Computed values

Task: estimate the r2SCAN+rVV10 result for CdCl2-type NiCl2 (-1% equibiaxial strain in (0001)).
Answer: perpendicular strain ε_⊥ along the (0001) normal 0.648 %

Q: What does PBEsol give for monoclinic Ti5Hf2N7 in C2/m (48% unlike-species pairs, C2/m ordering)?
A: The heat of formation is -1.94 eV/atom.

Q: What does MACE-MPA-0 (machine-learned potential) give for cubic Mo3Ta in Pm-3m (remark: without LO-TO splitting)?
A: The highest Γ-point phonon frequency is 191 1/cm.

Task: estimate the PET-OMat-S (machine-learned potential) result for CePrH4 in R-3m (remark: without LO-TO splitting).
Answer: highest Γ-point phonon frequency 1005 1/cm

Q: What does revPBE give for In4TeSe2S in Cm?
A: The volume per atom is 31.3 Å³ per atom.

Q: What does PBE give for monoclinic W2GaCuO8 in P2 (-4.5% equibiaxial strain in (001))?
A: The E_strain is 39.38 meV per atom and the average in-plane stress (tensile positive) is -13.35 GPa.

Task: estimate the LDA (VWN) result for trigonal WZrN2 in P-3m1.
Answer: theoretical E_g 0.00 eV

Q: What does PET-MAD-S 1.6 (machine-learned potential) give for rhombohedral Pb2SSe in R-3m?
A: The volume per atom is 28.1 Å³ per atom.

Q: What does MACE-MPA-0 (machine-learned potential) give for trigonal Mo3W2VC6 in P3m1?
A: The B_0 is 410 GPa.

Q: What does SevenNet-0 (machine-learned potential) give for hexagonal ScInO3 in P63/mmc?
A: The volume per atom is 13.2 Å³ per atom.

Q: What does PBE give for orthorhombic InSbPAs in Pmm2 (-1.5% equibiaxial strain in (010))?
A: The E_strain is 1.835 meV per atom and the average in-plane stress (tensile positive) is -0.848 GPa.

Q: What does PBEsol give for KNaCr2Se4 in C2/m (no spin)?
A: The unit-cell edge length a is 15.06 Å, the b lattice parameter is 3.450 Å, the c lattice constant is 6.005 Å, the ρ_calc is 5.160 g/cm3 and the mean NN distance is 2.529 Å.

Q: What does PBEsol give for orthorhombic Co9NbTi2 in Cmmm (uniaxial strain ∥ [100]: +1.2%)?
A: The average DOS within approximately ±0.4 eV of the Fermi level is 1.327 states/eV per atom, the E_strain is 1.555 meV per atom and the uniaxial stress (tension positive) is 3.995 GPa.

Task: estimate the PBE result for monoclinic Ti3HfGe2Si6 in P2 (+1.5% equibiaxial strain in (001)).
Answer: longest Si bond length in the first coordination shell 3.369 Å and perpendicular strain ε_⊥ along the (001) normal -0.500 %

Q: What does MACE-MPA-0 (machine-learned potential) give for trigonal ZrSiC2 in P3m1 (+1% equibiaxial strain in (0001))?
A: The volume per atom is 13.6 Å³ per atom.

Q: What does LDA give for trigonal SrSi2 in P-3m1?
A: The heat of formation is -0.49 eV/atom.
In the lab, SrSi2 (I41/amd) shows a formation enthalpy of -120.9 kJ/mol (298 K, Knudsen effusion mass spectrometry and weight loss).